Fe3Co3NiPt (C2/m) | DFT (PBEsol) | net spin moment 1.71 Bohr magnetons per atom
BaMnPtO6 (11-20) (P312), slab thickness = 10.2 Å | DFT (PBEsol) | net spin moment 0.11 Bohr magnetons per atom
TaMnFe2Co4As4 (Pm) | DFT (r2SCAN) | net spin moment 0.99 Bohr magnetons per atom
MgIr8, (110) film, about 12 Å thick ({100} on the underlying cubic axes), with Co for the outermost Ir | HISS | net spin moment 1.09 Bohr magnetons per atom
TaMn5Al4 (110) (P4/mmm), slab thickness = 8.4 Å | DFT (PBEsol) | net spin moment 0.93 Bohr magnetons per atom
RbKTlFeO4 (I-4) | DFT (r2SCAN) (remark: not the ground state) | net spin moment 0.62 Bohr magnetons per atom
MoCo5 (10-10) (P-62m), slab thickness = 15.1 Å | DFT-LDA | net spin moment 0.70 Bohr magnetons per atom
FePd3Au (001) (C2/c), slab thickness = 4.5 Å | hybrid DFT (HSE06) | net spin moment 0.81 Bohr magnetons per atom
VCo2Ni (0001) (R-3m), slab thickness = 6.0 Å | DFT (r2SCAN) (remark: doubtful) | net spin moment 0.33 Bohr magnetons per atom
PbMn2I6 (C2/m) | r²SCAN+D3(BJ) | net spin moment 1.11 Bohr magnetons per atom
YNpSb2 (P4/mmm) | DFT (r2SCAN) | net spin moment 0.98 Bohr magnetons per atom
Na3CrO4, (100) film, about 10 Å thick (on the ordered crystal's own axes), with S for the outermost O | hybrid DFT (HSE06) | net spin moment 0.12 Bohr magnetons per atom
MnPbTeO6 (11-20) (P312), slab thickness = 7.7 Å | r²SCAN+rVV10 (remark: not the ground state) | net spin moment 0.33 Bohr magnetons per atom
Mn6Sn2CN (C2/m) | BEEF-vdW | net spin moment 1.32 Bohr magnetons per atom
Ba2CaFeSe6 (C2/m) | DFT (PBEsol) | net spin moment 0.38 Bohr magnetons per atom
CoPd3 (I4/mmm) | PBEsol+SOC | net spin moment 0.72 Bohr magnetons per atom [measured: CoPd3 (alloy, Fm-3m): saturation moment per atom 0.85 μB (magnetic induction)]
Mg2MnSe3 (Imm2) | HSE12 (remark: not the ground state) | net spin moment 0.83 Bohr magnetons per atom
Ca2MnBiO6 (C2/m) | DFT (r2SCAN) | net spin moment 0.32 Bohr magnetons per atom
LaIrAs2, (11-20)-oriented film, roughly 10 angstroms thick, using the ordered phase's crystallographic axes, outermost lanthanum atoms replaced by cerium | PBEsol+SOC | net spin moment 0.08 Bohr magnetons per atom
FeMn5Pt4 (Amm2) | DFT (PBEsol) (remark: doubtful) | net spin moment 1.15 Bohr magnetons per atom
MnPd2Sn (Fm-3m), (110) surface, 8.9 Å film | hybrid DFT (HSE06) | net spin moment 1.18 Bohr magnetons per atom
Co4PdPt3 (Cm) | DFT (r2SCAN) | net spin moment 1.21 Bohr magnetons per atom
TiFe2Rh (110) (F-43m), slab thickness = 8.3 Å | vdW-DF (remark: doubtful) | net spin moment 1.11 Bohr magnetons per atom
Pt4Ni4Ga (110) (I4/mmm), slab thickness = 11.1 Å | DFT (PBEsol) | net spin moment 0.29 Bohr magnetons per atom